DFT-PBE run on BaBiO2Br [I4mm] finished: computed minimum vertical band gap = 2.338 eV
GLLB-SC run on MgCdZn2S4 (11-20) [P3m1], 9.8 Å film finished: computed minimum vertical band gap = 4.348 eV
DFT-PBE run on CuPt-ordered AlGaAs2 [R3m], (11-20) surface, 4.0 Å film finished: computed minimum vertical band gap = 1.853 eV
rev-vdW-DF2 run on PtSiSe2TeS [Cm] finished: computed minimum vertical band gap = 0.936 eV
DFT (r2SCAN) run on cubic barium chloride (110), 10.3 Å film finished: computed minimum vertical band gap = 5.537 eV
PBE+D3(BJ) run on ordered Hf0.8Ti0.2S2 [C2/m], two-dimensional (2D) nanosheet, 2 layers finished: computed minimum vertical band gap = 0.602 eV
HSE06@PBE run on In2AlP3 [I-4m2], (100) surface, 6.1 Å film finished: computed minimum vertical band gap = 1.500 eV
PBE0@PBE run on beta-InSe [P63/mmc], sheet, 3 layers finished: computed minimum vertical band gap = 2.010 eV; vs expt.: bulk InSe (P63/mmc): band gap = 1.34 eV (12 K, photoluminescence)
optB88-vdW run on Cd2HgSeTe2 (11-20) [P3m1], 9.0 Å film finished: computed minimum vertical band gap = 0.939 eV
DFT-PBEsol run on orthorhombic perovskite magnesium metagermanate finished: computed minimum vertical band gap = 3.130 eV; vs expt.: MgGeO3 (Pbca): optical gap = 5.68 eV (polycrystal, 295 K, diffuse reflectance)
revTPSS run on wurtzite aluminum nitride (10-10) [P63mc], 13.5 Å film finished: computed minimum vertical band gap = 2.977 eV; vs expt.: bulk AlN (hexagonal, P63mc): band gap = 6.0 eV
hybrid DFT (HSE06) run on ordered AlP0.75As0.25 (11-20) [R3m], 3.9 Å film finished: computed minimum vertical band gap = 3.012 eV
DFT (LDA) run on hexagonal gallium telluride [P63/mmc], two-dimensional (2D) nanosheet, 3 layers finished: computed minimum vertical band gap = 1.006 eV; vs expt.: GaTe (P63/mmc): smallest direct gap = 1.45 eV (film, optical transmission)
DFT-PBE run on Zn2PI [P3m1] finished: computed minimum vertical band gap = 0.847 eV
PW91 run on MgZnNF (11-20) [P-6m2], 5.3 Å film finished: computed minimum vertical band gap = 1.538 eV
DFT (r2SCAN) run on cubic zinc sulfide (110), 7.7 Å film finished: computed minimum vertical band gap = 2.920 eV; vs expt.: bulk ZnS (β, F-43m): band gap = 3.6 eV (0 K)